DFT results

TlBiS2 in R-3m, at 2 GPa by r²SCAN → change in volume -3.919 %
Al$_2$GaAs$_2$Sb in No. 156, same cell size and shape as GaAl$_2$P$_2$Sb by LDA (remark: doubtful: differences from other cells or methods may come from unequal k-meshes, smearings or other settings) → shear modulus (Hill average) 36.36 GPa, Young's modulus (Hill average) 96.16 GPa, elastic constant C11 145.2 GPa, elastic constant C12 64.46 GPa, elastic constant C13 57.36 GPa, elastic constant C33 163.7 GPa
SnSiO4 in P2 by rigid-ion Morse (force field) (remark: without LO-TO splitting) → top optical phonon 995 cm-1
ScAlO$_3$ (scandium aluminate) in No. 221 by r²SCAN → volume 9.4 Å³/atom; vs measured: ScAlO3 (Pnma): volume 9.30 Å³/atom (293 K, diffraction)
Hg$_2$BaAs$_2$ in No. 139, uniaxial strain ∥ [110]: -2.4% by PBEsol → lattice constant a 4.492 Å, lattice constant c 12.50 Å, density 9.065 g/cm³, mean distance to the nearest neighbour 2.898 Å, shortest distance from Hg to its first shell of neighbours 2.873 Å, longest distance from Hg to its first shell of neighbours 3.217 Å
W$_2$S$_3$Se in No. 8, ε$_{biax}$ = +2% in the (100) plane, all other strains zero by PBE+D3(BJ) → energy relative to the unstrained cell 11.99 meV/atom, mean in-plane stress, positive in tension 5.345 GPa
TiNiAl in Amm2, +3% uniaxial strain along [010], other dimensions held by LDA → density of states within about 0.4 eV of the Fermi level 1.022 states/eV per atom, spin polarisation near the Fermi level 5.26 %, largest spin moment on one atom 0.370 μB, energy relative to the unstrained cell 9.637 meV/atom, uniaxial stress, positive in tension 7.776 GPa
AgPd6AuSn4 in C2/m, +2% biaxial strain in the (001) plane by PBEsol → density of states within about 0.4 eV of the Fermi level 0.359 states/eV per atom, energy relative to the unstrained cell 4.117 meV/atom, mean in-plane stress, positive in tension 1.782 GPa
cubic perovskite MoPbO$_3$ by PBE → density of states within about 0.4 eV of the Fermi level 0.439 states/eV per atom
CdPbSSe in No. 156 by PET-OMat-S (machine-learned potential) → lowest optical phonon at the zone centre (negative if imaginary) 24.68 cm⁻¹
SnZnGe$_2$O$_4$ in No. 107 by r²SCAN (remark: doubtful: it includes the strain energy of another functional's geometry) → energy of formation -1.27 eV/atom
C$_3$Si in No. 115 by RPBE → volume 8.2 Å³/atom